Formula	Symmetry	System	Functional	Remark	Result	observed
CrMoN<sub>2</sub>	Pmm2	-1.5% biaxial strain in the (001) plane, other dimensions held	DFT-PBEsol	-	density of states within about 0.2 eV of the Fermi level 0.578 states/eV per atom; mean Fermi velocity 3.745 10⁵ m/s; energy relative to the unstrained cell 13.05 meV/atom; mean in-plane stress, positive in tension -15.57 GPa	-
HfFe<sub>2</sub>	Fd-3m	-	DFT-PBE	-	density of states within about 0.2 eV of the Fermi level 0.793 states/eV per atom; spin polarisation near the Fermi level -2.27 %; largest spin moment on one atom 1.729 μB	-
B1 zirconium monocarbide	-	+2.4% biaxial strain in the (110) plane, other dimensions held	DFT-PBE	-	density of states within about 0.2 eV of the Fermi level 0.157 states/eV per atom; mean Fermi velocity 5.438 10⁵ m/s	-
Sr<sub>2</sub>BiNbO<sub>6</sub>	P4/mmm	-	DFT-PBE	-	density of states within about 0.2 eV of the Fermi level 0.132 states/eV per atom	-
Ta<sub>2</sub>Nb<sub>2</sub>WC<sub>5</sub>	R-3m	-	DFT-r2SCAN	doubtful: the k-mesh, or the interpolation on it, may be too coarse	density of states within about 0.2 eV of the Fermi level 0.365 states/eV per atom	-
Co<sub>4</sub>HfZrSi<sub>4</sub>	P4/mmm	-	DFT (LDA)	-	density of states within about 0.2 eV of the Fermi level 0.531 states/eV per atom	-
Cd<sub>2</sub>BiAsSe<sub>6</sub>	P31m	-	DFT-r2SCAN	-	density of states within about 0.2 eV of the Fermi level 0.658 states/eV per atom	-
TiMoN<sub>2</sub>	P-3m1	-	DFT-PBE	-	density of states within about 0.2 eV of the Fermi level 0.291 states/eV per atom; mean Fermi velocity 3.482 10⁵ m/s	-
MgNbSc2	Pmm2	at 8 GPa	rSCAN	-	density of states within about 0.2 eV of the Fermi level 1.061 states/eV per atom	-
SbTaSe<sub>4</sub>	Cmmm	-	DFT (LDA)	-	density of states within about 0.2 eV of the Fermi level 0.276 states/eV per atom	-
1T'-tantalum ditelluride	-	-	DFT (LDA)	-	density of states within about 0.2 eV of the Fermi level 0.363 states/eV per atom	-
LaFeSi	P4/nmm	-0.5% uniaxial strain along [110]	DFT-PBEsol	-	density of states within about 0.2 eV of the Fermi level 0.893 states/eV per atom; energy relative to the unstrained cell 0.309 meV/atom; uniaxial stress, positive in tension -0.995 GPa	-
InAlAsSb	R3m	-	DFT-PBE	doubtful	density of states within about 0.2 eV of the Fermi level 0.040 states/eV per atom	-
ZrN	P63/mmc	-	DFT-PBEsol	-	density of states within about 0.2 eV of the Fermi level 0.263 states/eV per atom; shear modulus (Hill average) 156.4 GPa; Young's modulus (Hill average) 392.1 GPa; elastic constant C11 503.3 GPa; elastic constant C12 148.0 GPa; elastic constant C13 134.3 GPa	ZrN (cubic, Fm-3m): Young's modulus = 500 GPa; ZrN (rock salt, Fm-3m): shear modulus = 153 GPa (average shear modulus)
Pt<sub>2</sub>PdNiGe<sub>4</sub>	Pm	-	WC	-	density of states within about 0.2 eV of the Fermi level 0.300 states/eV per atom	-
YInN<sub>2</sub>	P4/mmm	+2% uniaxial strain along [110], other dimensions held	DFT-PBE	doubtful	density of states within about 0.2 eV of the Fermi level 0.038 states/eV per atom	-
IrRh2Co3	Cm	+2.25% shear strain between [010] and [001]	DFT-PBEsol	-	density of states within about 0.2 eV of the Fermi level 1.349 states/eV per atom; spin polarisation near the Fermi level 8.58 %; largest spin moment on one atom 1.617 μB; energy relative to the unstrained cell 2.474 meV/atom; shear stress 2.872 GPa	-
FeCoB2	Pmc21	-	DFT-PBEsol	-	density of states within about 0.2 eV of the Fermi level 0.582 states/eV per atom; spin polarisation near the Fermi level -63.24 %; largest spin moment on one atom 1.009 μB	-
SrFeO<sub>2</sub>	P4/mmm	+1.6% biaxial strain in the (001) plane	DFT-PBE	-	density of states within about 0.2 eV of the Fermi level 0.485 states/eV per atom; mean Fermi velocity 3.321 10⁵ m/s; spin polarisation near the Fermi level -67.57 %; largest spin moment on one atom 2.835 μB	unstrained SrFeO2 (P4/mmm): ordered moment = 3.6 μB (for Fe, 10 K, neutron powder diffraction)
AuGaSn	I4mm	-	SCAN	-	density of states within about 0.2 eV of the Fermi level 0.413 states/eV per atom; mean Fermi velocity 11.33 10⁵ m/s	-
CoNi<sub>2</sub>Cu<sub>4</sub>	Imm2	+2.25% uniaxial strain along [010], other dimensions held	DFT-PBE	-	density of states within about 0.2 eV of the Fermi level 1.052 states/eV per atom; spin polarisation near the Fermi level -59.49 %; largest spin moment on one atom 1.654 μB; energy relative to the unstrained cell 3.544 meV/atom; uniaxial stress, positive in tension 4.494 GPa	-
IrNiSi<sub>2</sub>	Pmm2	-1% biaxial strain in the (001) plane	optB88-vdW	-	density of states within about 0.2 eV of the Fermi level 0.277 states/eV per atom; mean Fermi velocity 5.525 10⁵ m/s	-
HfAg<sub>5</sub>	F-43m	at 10 GPa	DFT-PBEsol	-	density of states within about 0.2 eV of the Fermi level 0.607 states/eV per atom	-
Fe<sub>3</sub>Ag<sub>3</sub>Se<sub>4</sub>	Cm	-	revTPSS	-	density of states within about 0.2 eV of the Fermi level 0.685 states/eV per atom; spin polarisation near the Fermi level -49.31 %; largest spin moment on one atom 3.035 μB	-
TiIrCo<sub>2</sub>Si<sub>4</sub>	Pm	at 16 GPa	SCAN	-	density of states within about 0.2 eV of the Fermi level 0.602 states/eV per atom	-
NbMoS<sub>3</sub>Se	P3m1	at 0.5 GPa	DFT-r2SCAN	-	density of states within about 0.2 eV of the Fermi level 0.436 states/eV per atom	-
CuVOTe	P4/nmm	-	PBE+U	-	density of states within about 0.2 eV of the Fermi level 0.256 states/eV per atom; spin polarisation near the Fermi level 56.52 %; largest spin moment on one atom 2.013 μB	-
Cd2AgAl	F-43m	-	SCAN	-	density of states within about 0.2 eV of the Fermi level 0.362 states/eV per atom	-
ScAg<sub>2</sub>	I4/mmm	on the lattice of ScCu2	DFT-PBEsol	-	density of states within about 0.2 eV of the Fermi level 0.314 states/eV per atom; mean Fermi velocity 5.776 10⁵ m/s	-
InGaNSb	P3m1	at 1.5 GPa	DFT (LDA)	-	density of states within about 0.2 eV of the Fermi level 0.192 states/eV per atom; mean Fermi velocity 4.091 10⁵ m/s	-
tungsten monosulfide	P-6m2	-	DFT-r2SCAN	-	density of states within about 0.2 eV of the Fermi level 0.817 states/eV per atom; mean Fermi velocity 5.788 10⁵ m/s	-
FeCoMnNi	Pmmm	on the lattice of FeCoPtNi	DFT-PBEsol	-	density of states within about 0.2 eV of the Fermi level 1.622 states/eV per atom; spin polarisation near the Fermi level -17.86 %; largest spin moment on one atom 2.893 μB	-